First-principles data

[HSE06 hybrid DFT] NiNbTi (#46): calculated band gap E_g = 0.00 eV
[HSE06 hybrid DFT] CuTi4Si4 (#12): calculated band gap E_g = 0.00 eV
[DFT (PBEsol)] RuMnLuSi2 (#119): calculated band gap E_g = 0.00 eV
[HSE06 hybrid DFT] InBi2S4I (#12), (010) slab, 5.9 Å slab: calculated band gap E_g = 1.99 eV
[HSE06 hybrid DFT] Ir3Nb2Mg (#123), (110) slab, 8.2 Å slab: calculated band gap E_g = 0.00 eV
[GAM] Ag4TeO5 (#87), (100) slab, 12.4 Å slab: calculated band gap E_g = 0.00 eV
[HSE06 hybrid DFT] AuTlThSeS2 (#63): calculated band gap E_g = 2.14 eV
[DFT (PBEsol)] ordered CdSe0.6Te0.4 (#119), (100) slab, 8.8 Å slab: calculated band gap E_g = 1.22 eV; vs experiment: CdSe0.6Te0.4 (hexagonal, P63mc): band gap = 1.55 eV (film, optical absorption)
[vdW-DF2] Ag5Cu (Amm2), (010) surface, 8.4 Å film: calculated band gap E_g = 0.00 eV
[DFT (PBEsol)] Ag2Pd5Sc (#139), (100) slab, 9.9 Å slab: calculated band gap E_g = 0.00 eV
[HSE06 hybrid DFT] ZnRuLa (#189): calculated band gap E_g = 0.00 eV
[HSE06 hybrid DFT] Au5Hf (#65), (010) slab, 12.0 Å slab: calculated band gap E_g = 0.00 eV
[vdW-DF2] ordered In0.8Ga0.2As0.4Sb0.6 (#119), (100) slab, 8.9 Å slab: calculated band gap E_g = 0.25 eV
[rev-vdW-DF2] Mg2Ir3Sb (P-3m1), (10-10) surface, 7.7 Å film: calculated band gap E_g = 0.00 eV
[HSE06 hybrid DFT] FeZr2Sc, (001) thin film, about 8 Å thick, orientation given in the ordered crystal's axes, with manganese in place of the outermost iron: calculated band gap E_g = 0.00 eV
[HISS] MnKSbI6 (#149), (11-20) slab, 11.3 Å slab: calculated band gap E_g = 3.13 eV
[HSE06 hybrid DFT] GaPd8Ge2 (#71), (001) slab, 17.4 Å slab: calculated band gap E_g = 0.00 eV
[HSEsol] CaBe2Ge2-type Pd2SrSb2, (100) slab, 9.3 Å slab: calculated band gap E_g = 0.00 eV; vs experiment: bulk Pd2SrSb2 (CaBe2Ge2 type, P4/nmm): band gap = 0 eV (a metal, no gap)
[r2SCAN meta-GGA] Ni2PdCo (#119), (100) slab, 3.6 Å slab: calculated band gap E_g = 0.00 eV
[HISS] W2TaHfSi2 (#42), (110) slab, 8.7 Å slab: calculated band gap E_g = 0.00 eV
[MS-PBEl] W4Ti (#87), (110) slab, 19.9 Å slab: calculated band gap E_g = 0.00 eV
[HSE06 hybrid DFT] Al4Ni3Pt (#139), (100) slab, 10.3 Å slab: calculated band gap E_g = 0.00 eV
[OFR2] InCdAg3Au4 (#8): calculated band gap E_g = 0.00 eV
[WC] VRu2Ni (P4/mmm): calculated band gap E_g = 0.00 eV